- tetragonal AuBa$_{5}$Zn$_{4}$ in No. 123: PBEsol volume per atom 31.3 Å³/atom
- CuAu-ordered CuInS2 in P-4m2: rMS-RPBEl volume per atom 21.7 Å³/atom [measured: CuInS2 (I-42d): volume 21.04 Å³/atom (diffraction)]
- tetragonal CuNpOP in No. 129, +1.6% uniaxial deformation along [001]: r²SCAN volume per atom 14.9 Å³/atom [measured: unstrained CuNpOP (P4/nmm): volume 14.57 Å³/atom (100 K, diffraction)]
- anatase-type O$_{2}$Sn in No. 141: rSCAN volume per atom 13.5 Å³/atom [measured: O2Sn (P42/mnm): volume 11.92 Å³/atom (diffraction)]